{"formula": "germanium disulfide (GeS₂)", "sg": "I-42d", "observed": "volume 22.88 Å³/atom (diffraction)", "xc": "PET-OMat-S (machine-learned potential)", "volume per atom [Å3/atom]": 25.6}
{"formula": "RuIr", "sg": "P3m1", "xc": "r2SCAN+rVV10", "volume per atom [Å3/atom]": 13.8}
{"formula": "HInO₂", "sg": "R3m", "observed": "HInO2 (Pmn21): volume 9.80 Å³/atom (diffraction)", "xc": "GGA-PBEsol", "volume per atom [Å3/atom]": 10.8}
{"formula": "Tl₂PbI₄", "sg": "C2/m", "xc": "PBE0", "volume per atom [Å3/atom]": 44.9}
{"formula": "GaIn₄P₂As₃", "sg": "Imm2", "case": "(001) biaxial strain, ε = +2%", "xc": "GGA-PBEsol", "volume per atom [Å3/atom]": 26.3}
{"formula": "Zn₂CdO₃", "sg": "Immm", "xc": "r²SCAN", "volume per atom [Å3/atom]": 12.5}
{"formula": "AgSnGaF₆", "sg": "P3", "xc": "BEEF-vdW", "volume per atom [Å3/atom]": 15.9}
{"formula": "MnPtO4", "sg": "P-1", "xc": "rVV10", "volume per atom [Å3/atom]": 11.4}
{"formula": "Cu3Au-type MnPt₃", "observed": "volume 14.83 Å³/atom (diffraction)", "xc": "OFR2", "volume per atom [Å3/atom]": 14.7}
{"formula": "SrCu₂SiS₄", "sg": "I-42m", "case": "(001) biaxial strain, ε = +1.2%", "xc": "HISS", "volume per atom [Å3/atom]": 19.9}
{"formula": "Ag₅Au", "sg": "Pmmm", "xc": "EAM (force field)", "volume per atom [Å3/atom]": 16.9}
{"formula": "RbMgH2F", "sg": "P4/mmm", "case": "+2.25% uniaxial strain along [110]", "xc": "GGA-PBEsol", "volume per atom [Å3/atom]": 13.7}